formula; symmetry; case; method; remark; result; experimental value
Mo3I8; P21/c; (10-1) surface; r²SCAN+rVV10; -; E_surf 0.24 J m-2; -
MoZr3Ba2F20; P1, #1; -; DFT-r2SCAN; -; "shear elastic modulus 17 GPa; elastic modulus (E) 46 GPa"; -
SiSe2; Ibam, #72; -; HSE06+D3; -; computed energy band gap 2.45 eV; SiSe2 (phase not stated): band gap 2.4 eV
chalcostibite-type CuSbSe2; -; -; an optimally tuned hybrid (PBE-based); -; "tuned short-range exact-exchange admixture 24.4 %; WF spread Ω for the orbital used to tune the hybrid 3.57 Å²"; -
MAX-phase GaTa2C; -; interstitial nitrogen atom; DFT-r2SCAN; -; "interstitial nitrogen binding energy 0.61 eV; volume change on inserting one N atom 5.0 Å3; change in total magnetization of the cell upon insertion of one N atom 0.00 Bohr magnetons"; -
FeSi-type RuGe; -; -; evGW0; -; computed energy band gap 0.32 eV; band gap 0.15 eV (B20 cubic, ceramic, electrical resistivity)
Rb3NaW2O8; P-3m1; -; r²SCAN+rVV10; -; magnetic moment 0.00 Bohr magnetons per atom; -
LaBaO; P4/nmm, #129; -; DFT-r2SCAN; -; "calculated density 4.13 g/cc; cohesive energy per atom 4.96 eV/atom; electronic density of states at the Fermi level N(EF) 0.64 per eV per atom"; -
UCrRbO6; P2_1/c, #14; -; r²SCAN+U; -; magnetic moment 0.00 Bohr magnetons per atom; -
ZrSrTe3; Pnma, #62; -; r²SCAN+rVV10; -; V/N 31.9 Å3/atom; -
Mg; P4132; (211) surface; r²SCAN+rVV10; -; E_surf 0.81 J m-2; Mg (P63/mmc): mean surface energy 0.79 J/m²
OsPa(111) surface; Cmcm, #63; -; DFT-r2SCAN; -; work function φ 3.71 eV; -
Cu8YLi3; P3m1, #156; -; DFT-r2SCAN; -; "calculated density 6.04 g/cc; decomposition energy ΔEd (compound minus competing phases) 18 meV atom⁻¹; cohesive energy per atom 3.43 eV/atom; electronic density of states at the Fermi level N(EF) 0.40 per eV per atom"; -
PdNi4Zr(111) surface; F-43m, #216; -; DFT-r2SCAN; on the Pd side of (111), with the saddle 0.32 eV below the gas; activation barrier Ea for dissociative adsorption of H2O(g) calculated with the r2SCAN functional 0.00 eV; -
MgSn(AsO4)2; C2/m; -; DFT-HSE06; -; ΔHf -1.64 eV/atom; -
cubic Laves phase Pt2Ca(100) surface; -; -; DFT-PBEsol; -; E_surf 1.48 J m-2; -